First-principles data

β-SrCN2 (R-3m, no. 166), biaxially strained by +0.8% in the (0001) plane; DFT-LDA; mean electron effective mass: 0.55 m_e
Ti2CGe MAX phase (P63/mmc), +1.5% uniaxial strain along [0001], other dimensions held; MACE-MPA-0 (machine-learned potential); energy relative to the unstrained cell: 1.954 meV/atom; uniaxial stress, positive in tension: 3.238 GPa
rutile IrO2, +2.4% biaxial strain parallel to (001), zero out-of-plane strain; GGA-PBEsol; density of states within about 0.2 eV of the Fermi level: 0.513 states/eV per atom; Drude plasma energy (mean over directions): 3.767 eV; Drude plasma energy (in the basal plane): 4.066 eV; Drude plasma energy (along c): 3.083 eV; resistivity times mean free path, ρλ (mean over directions): 12.25 10⁻¹⁶ Ω m²; resistivity times mean free path, ρλ (in the basal plane): 10.96 10⁻¹⁶ Ω m²
Sr2InTaO6 (I4/m, no. 87); GGA-PBEsol; density: 7.092 g/cm³; mean distance to the nearest neighbour: 2.116 Å; lattice constant a: 5.681 Å; lattice constant c: 8.229 Å; mean distance from the In site to its 6 nearest neighbours: 2.138 Å; vs lab value: a = 5.778, c = 8.193 Å (diffraction)
rock salt TaC; r2SCAN meta-GGA; density of states within about 0.4 eV of the Fermi level: 0.300 states/eV per atom; Drude plasma energy (mean over directions): 8.435 eV; resistivity times mean free path, ρλ (mean over directions): 7.006 10⁻¹⁶ Ω m²; vs lab value: plasma energy 7.9 eV (fit to optical phase data)
ZnSiN2 (R-3m, no. 166), biaxially strained by +1.6% in the (0001) plane; PET-OMAD-S (machine-learned potential); volume: 9 Å³/atom
InGa2AlP4 (I-42m); GGA-PBEsol; lowest optical phonon at the zone centre (negative if imaginary): 86.48 cm⁻¹; mean lattice thermal conductivity at 300 K: 35.98 W/(m K); lattice thermal conductivity across the c axis at 300 K: 36.66 W/(m K); lattice thermal conductivity along the c axis at 300 K: 34.62 W/(m K); mean lattice thermal conductivity at 300 K with a single isotope of each element: 36.55 W/(m K)
B1 LiBr; GGA-PBEsol; lattice constant a: 5.410 Å; density: 3.643 g/cm³; mean distance to the nearest neighbour: 2.705 Å; mean distance from Li to its 6 nearest neighbours: 2.705 Å; vs lab value: a = 5.501 Å (NaCl structure, 299 K), density 3.46 g/cm³ (cubic, 298 K)